DFT results

PET-OMAD-S (machine-learned potential) run on 2H-SiC [P63mc], ε_biax = +3% in the (10-10) plane finished: atomic volume = 11 Å³/atom; vs measured: unstrained SiC (P63mc): volume 10.34 Å³/atom (diffraction)
SCAN run on hcp Ti, at p = 5 GPa finished: atomic volume = 16 Å³/atom; vs measured: Ti (P63/mmc) at ambient pressure: volume 17.64 Å³/atom (diffraction)
RPBE run on rock-salt ScS [Fm-3m], ε_biax = +3% in the (111) plane finished: atomic volume = 19 Å³/atom; vs measured: unstrained ScS (Fm-3m): volume 17.23 Å³/atom (diffraction)
DFT-LDA run on GaAs, under uniaxial strain of -2.4% in the [110] direction finished: atomic volume = 22 Å³/atom; vs measured: unstrained GaAs (F-43m): volume 22.59 Å³/atom (diffraction)
DFT (PBE) run on scheelite SrWO4 [I41/a] finished: atomic volume = 15 Å³/atom
r2SCAN meta-GGA run on hcp Ag [P63/mmc], started as hcp finished: atomic volume = 17 Å³/atom; vs measured: volume 17.81 Å³/atom (diffraction)
DFT (PBE) run on MoAg [Pmma] finished: atomic volume = 16 Å³/atom
PBE+D3 run on B2NP [Amm2], -3% uniaxial strain along [100] finished: atomic volume = 11 Å³/atom
WC run on C [Fd-3m] finished: atomic volume = 6 Å³/atom; vs measured: volume 5.67 Å³/atom (303 K, diffraction)
r2SCAN meta-GGA run on ordered Ga0.5In0.5P [P3m1] finished: atomic volume = 23 Å³/atom
TPSS run on Li2AuSn [F-43m], at p = 8 GPa finished: atomic volume = 16 Å³/atom; vs measured: Li2AuSn (F-43m) at ambient pressure: volume 16.68 Å³/atom (diffraction)
DFT-LDA run on AuTa [P4/mmm] finished: atomic volume = 17 Å³/atom
DFT (PBEsol) run on KTaO3 [Pm-3m], -2.4% biaxial strain in the (001) plane finished: atomic volume = 12 Å³/atom; vs measured: unstrained KTaO3 (Pm-3m): volume 12.69 Å³/atom (298 K, diffraction)
PBEsol+D3(BJ) run on AlBAs2 [R3m], ε_biax = -0.8% in the (0001) plane finished: atomic volume = 17 Å³/atom
PET-OMat-S (machine-learned potential) run on hcp Tl, at p = 2 GPa finished: atomic volume = 29 Å³/atom; vs measured: Tl (P63/mmc) at ambient pressure: volume 28.04 Å³/atom (5 K, diffraction)
r2SCAN meta-GGA run on HgAl2C2 [P-3m1] finished: atomic volume = 13 Å³/atom
r2SCAN meta-GGA run on hexagonal ReB2 [P63/mmc] finished: atomic volume = 9 Å³/atom; vs measured: volume 9.08 Å³/atom (diffraction)
DFT (PBEsol) run on InPS4 [I-4] finished: atomic volume = 24 Å³/atom; vs measured: volume 23.87 Å³/atom (diffraction)
DFT (PBEsol) run on CuI [Cmcm] finished: atomic volume = 23 Å³/atom; vs measured: CuI (F-43m): volume 27.74 Å³/atom (diffraction)
DFT (PBEsol) run on CoNiSi4 [R-3m] finished: atomic volume = 13 Å³/atom
DFT (PBEsol) run on ordered In0.5Al0.5P0.5Sb0.5 [P3m1] finished: atomic volume = 27 Å³/atom
r²SCAN+rVV10 run on Ru2Ir [P-3m1] finished: atomic volume = 14 Å³/atom
DFT-LDA run on TaPd2 [Immm] finished: atomic volume = 15 Å³/atom; vs measured: volume 15.36 Å³/atom (diffraction)
PET-OMat-S+D3(BJ) (machine-learned potential) run on antifluorite Li2Se [Fm-3m], at 8 GPa finished: atomic volume = 14 Å³/atom; vs measured: Li2Se (Fm-3m) at ambient pressure: volume 18.05 Å³/atom (diffraction)